Simulation summary

According to HSEsol, Ge3SiO8 (Cmmm) has a V/N of 9 Å³ per atom.
According to r2SCAN meta-GGA, aluminum orthophosphate (I4_1/amd) has a V/N of 9 Å³ per atom. Experiment gives AlPO4 (P3121) a volume of 12.86 Å³/atom (diffraction).
At the r2SCAN meta-GGA level, K4Mg2OsTaO6F6 (P4/mmm) shows a V/N of 12 Å³ per atom.
According to r2SCAN+rVV10, NbAsO3 (P-1) has a V/N of 15 Å³ per atom.
According to r2SCAN+rVV10, Y2GaP3 (P2/m) (without spin polarization) has a V/N of 22 Å³ per atom.
According to r2SCAN meta-GGA, VCo (Pm-3m) has a V/N of 12 Å³ per atom.
According to r2SCAN+rVV10, Hg2Cd3Se5 (C2) has a V/N of 26 Å³ per atom.
At the DFT (PBEsol) level, Na2In3Bi3 (P3m1) shows a V/N of 32 Å³ per atom.
At the r2SCAN meta-GGA level, W3O5 (P-3m1) shows a V/N of 12 Å³ per atom.
According to r2SCAN+rVV10, Nb2MoTe4 (P6_1) has a V/N of 26 Å³ per atom.
At the r2SCAN meta-GGA level, BaSr2Mn4Hg2As4 (I4/mmm) shows a V/N of 24 Å³ per atom.
At the r2SCAN+U level, NaSr2CrF8 (P2_1/c) shows a V/N of 14 Å³ per atom. Experiment gives it a volume of 13.91 Å³/atom (diffraction).
At the r2SCAN meta-GGA level, NiSc2S4 (Imma) shows a V/N of 20 Å³ per atom.
According to r2SCAN meta-GGA, Sr3La2Sb4 (P2_1/c) has a V/N of 35 Å³ per atom.
At the r2SCAN+rVV10 level, Au2SbSe3 (P-1) (without spin polarization) shows a V/N of 26 Å³ per atom.
According to r2SCAN meta-GGA, BaCrO3 (P4/mbm) has a V/N of 12 Å³ per atom.
According to r2SCAN+U+rVV10, CoInF7 (C222_1) has a V/N of 12 Å³ per atom.
According to r2SCAN meta-GGA, In4C (Pm-3m) has a V/N of 22 Å³ per atom.
According to r2SCAN meta-GGA, Fe5Co2Al7 (C2/m) has a V/N of 12 Å³ per atom.
According to r2SCAN meta-GGA, MgTaO (P-3m1) has a V/N of 13 Å³ per atom.
According to r2SCAN+rVV10, TeSeO (R-3m) has a V/N of 20 Å³ per atom.
At the r2SCAN meta-GGA level, W3Co2Al (P2/c) shows a V/N of 14 Å³ per atom.
At the r2SCAN+rVV10 level, Zr2Ta6O19 (P6_3/mcm) shows a V/N of 12 Å³ per atom.
At the r2SCAN meta-GGA level, Y5C (I4/m) shows a V/N of 29 Å³ per atom.
According to r2SCAN+rVV10, YRu3P4 (P-1) has a V/N of 16 Å³ per atom.
According to r2SCAN+rVV10, HgCd3Te4 (Pmn21) has a V/N of 35 Å³ per atom.
According to r2SCAN+rVV10, GaHfSbO6 (P2_12_12_1) has a V/N of 11 Å³ per atom.
According to r2SCAN+rVV10, GaCrMoTe4 (Cm) has a V/N of 26 Å³ per atom.
According to r2SCAN meta-GGA, Zn2PtO4 (Imma) has a V/N of 11 Å³ per atom.
According to r2SCANh, MgB12H9 (C2) has a V/N of 12 Å³ per atom.
At the r2SCAN+rVV10 level, CrZn3P4 (P21/c) shows a V/N of 17 Å³ per atom.
According to r2SCAN+rVV10, CdTh5Te4 (P4/mmm) has a V/N of 28 Å³ per atom.